CdGeO₃ [R3̄c], at 5 GPa by rSCAN -> calculated smallest direct gap 1.986 eV
CsKAu₂Cl₈ [C2], +1.5% shear strain between [010] and [001] by hybrid DFT (HSE06) -> calculated smallest direct gap 3.385 eV, energy relative to the unstrained cell 0.129 meV/atom, shear stress 0.081 GPa
CuAgTlAlS₄ [I4̄] by hybrid DFT (HSE06) -> calculated smallest direct gap 1.306 eV, hole mass (harmonic mean over directions) 0.538 m_e
BaSrAgAs [F-43m] by DFT (r2SCAN) (remark: doubtful) -> calculated smallest direct gap 0.802 eV
chalcopyrite CuInSe2 [I-42d], +1.8% shear strain between [001] and [100] by hybrid DFT (HSE06) -> calculated smallest direct gap 0.743 eV [experiment: unstrained CuInSe2 (I-42d): band gap 1.04 eV (298 K)]
CsVN₂ [Fd3̄m] by DFT (r2SCAN) -> calculated smallest direct gap 0.781 eV
CBrN [Pmmn], -1.6% biaxial strain in the (010) plane by DFT (r2SCAN) -> calculated smallest direct gap 5.564 eV
BaSrPb [P4/nmm], on the lattice of BaCaPb by HISS -> calculated smallest direct gap 0.395 eV, shear modulus (Hill average) 16.16 GPa, Young's modulus (Hill average) 41.54 GPa, elastic constant C11 56.81 GPa, elastic constant C12 11.49 GPa, elastic constant C13 24.46 GPa
YIn₂Ga₂N₅ [Immm], on the lattice of ScIn2Ga2N5 by DFT (PBEsol) -> calculated smallest direct gap 1.043 eV
PbH4 [C2/c], at 2 GPa by HSE06+D3 -> calculated smallest direct gap 4.978 eV
RbAgC₂ [P4₂/mmc] by DFT (r2SCAN) -> calculated smallest direct gap 2.838 eV
Fr₂ZnCdAs₂ [P6̄m2], +1.5% biaxial strain in the (0001) plane, other dimensions held by HSEsol+SOC (remark: doubtful: the gap is so narrow that the bands may be crossed or inverted) -> calculated smallest direct gap 0.020 eV
Li₄UO₅ [I4/m] by hybrid DFT (HSE06) -> calculated smallest direct gap 4.201 eV
ordered Al₀.₅Ga₀.₅Se [Cm] by HSE06+D3 -> calculated smallest direct gap 2.399 eV, hole mass (harmonic mean over directions) 0.456 m_e
RbTaBr6 [R-3m], on the lattice of RbTaCl6 by HSEsol -> calculated smallest direct gap 2.761 eV
C₁₈H₁₂ [C2/c], at 2 GPa by HSE06+D3 -> calculated smallest direct gap 3.095 eV, hole mass (harmonic mean over directions) 1.550 m_e [experiment: C18H12 (C2/c) at ambient pressure: optical gap 3.3 eV (20 K, transmission EELS)]
K3SbO4 [P-43n] by SCAN -> calculated smallest direct gap 3.252 eV
PbZrO3 [R-3c], +3% shear strain between [1-100] and [0001] by hybrid DFT (HSE06) -> calculated smallest direct gap 3.571 eV, median energy of the optical transitions 7.736 eV, energy relative to the unstrained cell 1.255 meV/atom, shear stress 1.611 GPa
GeAs₂Te₄ [R3̄m], +1% biaxial strain in the (0001) plane by HLE17 -> calculated smallest direct gap 0.480 eV
K₂Li₄SbAs [Pmm2], +0.75% biaxial strain in the (001) plane by hybrid DFT (HSE06) -> calculated smallest direct gap 1.315 eV, energy relative to the unstrained cell 0.399 meV/atom, mean in-plane stress, positive in tension 0.364 GPa
BaSrHf₂O₆ [Fm3̄m] by LDA (VWN) -> calculated smallest direct gap 3.560 eV
Sr₃MoO₆ [C2/m] by hybrid DFT (HSE06) -> calculated smallest direct gap 3.851 eV, median energy of the optical transitions 9.238 eV
CNH₆F [R3m] by DD-RSH-CAM -> calculated smallest direct gap 12.22 eV
MgZn5S6 [C222] by evGW0@PBEsol -> calculated smallest direct gap 3.693 eV, median energy of the optical transitions 7.772 eV
ordered Hg₀.₂Mg₀.₈S [I4̄] by hybrid DFT (HSE06) -> calculated smallest direct gap 3.451 eV, hole mass (harmonic mean over directions) 0.683 m_e
Zr₃Pt₄P₄ [I4̄2m] by hybrid DFT (HSE06) -> calculated smallest direct gap 1.263 eV, hole mass (harmonic mean over directions) 0.303 m_e
C₄H₂N₂O₄ [P2₁/c], at 3 GPa by HSE06+D3(BJ) -> calculated smallest direct gap 3.694 eV
C6H3F3 [C2/c], at 6 GPa by HSE06+D3(BJ) -> calculated smallest direct gap 5.343 eV
Bi3S3O2 [I4/mmm], at 4 GPa by HSE06+D3 -> calculated smallest direct gap 0.524 eV
Mg₄Zn₃CdSe₈ [C2] by hybrid DFT (HSE06) -> calculated smallest direct gap 2.837 eV
Ba₂LaNbO₆ [Fm3̄m] by hybrid DFT (HSE06) -> calculated smallest direct gap 4.605 eV
TlMgSbBr6 [P312], at 1 GPa by DD-RSH-CAM -> calculated smallest direct gap 4.083 eV